Computed values

Within r2SCAN+rVV10, OsSbSe (space group P21/c) is found to have a cell volume per atom of 19.9 Å3/atom.

orthorhombic Mg3SeS2 (space group Cmcm) was studied in r2SCAN+rVV10, where its cell volume per atom equals 18.5 Å3/atom.

Within r2SCAN+rVV10, monoclinic Ba2CaAs2 (space group P2_1/c) is found to have a cell volume per atom of 35.2 Å3/atom.

trigonal ZrTe2 (space group P-3m1) was studied in vdW-DF-cx, where its cell volume per atom equals 28.9 Å3/atom.

cubic GeWO4 (space group P2_13) was studied in r2SCAN, where its cell volume per atom equals 16.2 Å3/atom.

Within r2SCAN, tetragonal HfNb5Ge6Sb5Te (space group P4mm) is found to have a cell volume per atom of 19.5 Å3/atom.

cubic MnFeCoSi (space group F-43m) was studied in r2SCAN, where its cell volume per atom equals 10.8 Å3/atom.

monoclinic Ba6Pt5Te11 (space group C2/m) was studied in r2SCAN, where its cell volume per atom equals 34.3 Å3/atom.

monoclinic TiMoTe4 (space group Pm) was studied in r2SCAN+D4, where its cell volume per atom equals 26.8 Å3/atom.

Within r2SCAN+U+rVV10, SrCaCuO2I2 (space group I4mm) is found to have a cell volume per atom of 22.1 Å3/atom.

NdNb3O9 (space group Pna21) was studied in r2SCAN, where its cell volume per atom equals 12.0 Å3/atom.

Within r2SCAN, HfTi2AlN (space group Cmcm) is found to have a cell volume per atom of 14.8 Å3/atom.

Fe6SnSb3 (space group P63/m) was studied in r2SCAN, where its cell volume per atom equals 17.9 Å3/atom.

Within r2SCAN, triclinic (NH4)3KSn4F12 (space group P1) is found to have a cell volume per atom of 13.2 Å3/atom.

orthorhombic Mo6Os7Ir2N3 (space group Pmm2) was studied in r2SCAN, where its cell volume per atom equals 12.9 Å3/atom.

Within r2SCANh, tetragonal Pb16Zr4Ti12O47Se (space group I4mm) is found to have a cell volume per atom of 14.0 Å3/atom.

cubic Ra2InTaO6 (space group Fm-3m) was studied in r2SCAN, where its cell volume per atom equals 14.8 Å3/atom.

Cs2Co3Sb3 (space group P63/mcm) was studied in r2SCAN+rVV10, where its cell volume per atom equals 32.8 Å3/atom.

Within r2SCAN+rVV10, tetragonal Cd7(BF4)2S6 (space group P-4) is found to have a cell volume per atom of 19.2 Å3/atom.

Within r2SCAN, tetragonal AgCu4I5 (space group I-4) is found to have a cell volume per atom of 28.8 Å3/atom.

Within r2SCAN+rVV10, cubic ZnO (space group F-43m) is found to have a cell volume per atom of 11.7 Å3/atom. In experiments on ZnO (P63mc), the volume is 11.90 Å³/atom (298 K, diffraction).

Within HSE06, tetragonal Li2LaScO4 (space group I-42m) is found to have a cell volume per atom of 12.2 Å3/atom.

Within r2SCAN, monoclinic LaTaO4 (space group P2/c) is found to have a cell volume per atom of 13.8 Å3/atom. Measurements on LaTaO4 (Cmc21) find a volume of 13.61 Å³/atom (diffraction).

LuScC (space group R3) was studied in r2SCAN, where its cell volume per atom equals 18.7 Å3/atom.

Within r2SCAN, orthorhombic Rb4Nb19O49 (space group Immm) is found to have a cell volume per atom of 15.3 Å3/atom.

Within r2SCAN+rVV10, orthorhombic Y2ScAlO6 (space group Cmc2_1) is found to have a cell volume per atom of 12.2 Å3/atom.

Within r2SCAN, hexagonal Sr2La3Ge3 (space group P6_3/mcm) is found to have a cell volume per atom of 31.5 Å3/atom.

Au (space group Pm-3n) was studied in r2SCAN+rVV10, where its cell volume per atom equals 17.8 Å3/atom. Experimentally, Au (Fm-3m) has a volume of 16.96 Å³/atom (diffraction).

tetragonal Sc2Hf3C2N3 (space group I4/mmm) was studied in r2SCAN, where its cell volume per atom equals 11.9 Å3/atom.

tetragonal Ba2CaZrH2O4 (space group P4/mmm) was studied in r2SCAN, where its cell volume per atom equals 15.6 Å3/atom.

Within r2SCAN+rVV10, MgHg2ZnGa6As6Se4 (space group Pm) is found to have a cell volume per atom of 23.9 Å3/atom.

tetragonal Cd2SiTe4 (space group I-4) was studied in HSE06+D3, where its cell volume per atom equals 30.6 Å3/atom.